Calculated properties

formula	symmetry	system	theory	remark	volume [Å³/atom]	experimental value
SnCdAg$_2$S$_2$Se$_2$	No. 42	-	DFT (LDA)	-	25	-
RuMo$_3$N$_4$	No. 164	-	DFT-PBEsol	-	10	-
Al$_2$ScN$_3$	No. 119	-	WC	-	12	-
Au$_4$Ti	No. 87	-1.5% uniaxial strain along [100]	DFT-r2SCAN	-	17	-
ordered AuBr$_{1.5}$Cl$_{0.5}$	No. 6	at 4 GPa	BEEF-vdW	-	25	-
ordered BaSe$_{0.5}$Te$_{0.5}$	No. 123	-	MS0	-	41	-
phi-In$_2$Ag	-	at 1 GPa	HISS	-	22	In2Ag (I4/mcm) at ambient pressure: volume 22.17 Å³/atom (diffraction)
titanium dioxide	No. 12	-	DFT-PBEsol	-	12	TiO2 (P42/mnm): volume 10.40 Å³/atom (diffraction)
La1 O4 Pd1	P-1	-	DFT-HSE06	-	14	-
CdK$_2$O$_2$	No. 139	-	DFT-PBEsol	-	21	CdK2O2 (Pbcn): volume 19.20 Å³/atom (diffraction)
ZrOsGe	P-62m	-	BEEF-vdW	-	17	-
Pt$_2$FeMg	No. 123	-	DFT-PBEsol	doubtful: it relaxed to a cell whose proportions differ from the given one's by over 8%	14	-
Al$_2$Cs$_2$As$_2$S	No. 12	-	PET-OMat-S (machine-learned potential)	-	31	-
SiC	Imm2	-	SCAN0	-	11	SiC (R3m): volume 10.35 Å³/atom (diffraction)
ZrCdSeO$_6$	No. 149	-	LAK	-	13	-
Ga$_3$CuIn$_2$O$_6$	No. 12	-	MACE-MPA-0 (machine-learned potential)	-	13	-
rhombohedral barium titanate	-	+3% biaxial strain in the (10-10) plane	mBEEF	-	14	unstrained BaTiO3 (R3m): volume 12.83 Å³/atom (diffraction)
Ag$_3$Pt	No. 221	at 4 GPa	DFT-PBEsol	-	16	-
Ti2ReB2	P4/mbm	-	PET-MAD-S 1.6 (machine-learned potential)	-	11	volume 11.09 Å³/atom (diffraction)
SiGe$_2$P$_3$	No. 2	-	DFT (LDA)	-	20	-
Al$_9$RhMo$_2$	No. 149	-	AM05	-	15	-
HgGa$_3$Ti$_4$	No. 139	-	DFT-r2SCAN	-	16	-
ordered In$_{0.2}$Ga$_{0.2}$Al$_{0.6}$As	No. 44	-	DFT (LDA)	-	23	-
chalcopyrite silver indium telluride	-	-	DFT-PBEsol	-	33	volume 33.02 Å³/atom (diffraction)